- C11b MoSi2: r²SCANh E_f -0.52 eV per atom [expt.: formation enthalpy = -31.48 kcal/mol (298 K)]
- zinc-blende CdS in F-43m: BLYP E_f -0.71 eV per atom [expt.: formation enthalpy = -147.6 kJ/mol (powder, 298 K, oxide melt drop solution calorimetry)]